DFT results

* SrPb3 (Pm-3m), +1% biaxial strain in the (111) plane: r2SCAN meta-GGA volume 31.9 Å³/atom [experiment: unstrained SrPb3 (P4/mmm): volume 30.84 Å³/atom (diffraction)]
* Li2TaNbO6 (R3), -2.25% uniaxial strain along [0001]: PET-MAD-S 1.6 (machine-learned potential) volume 10.4 Å³/atom
* delta′-Ti2N, +0.75% biaxial strain in the (001) plane: GFN1-xTB (tight binding) volume 12.3 Å³/atom [experiment: unstrained Ti2N (I41/amd): volume 12.58 Å³/atom (diffraction)]
* Sb4SeS (Pc): DFT (PBEsol) volume 25.7 Å³/atom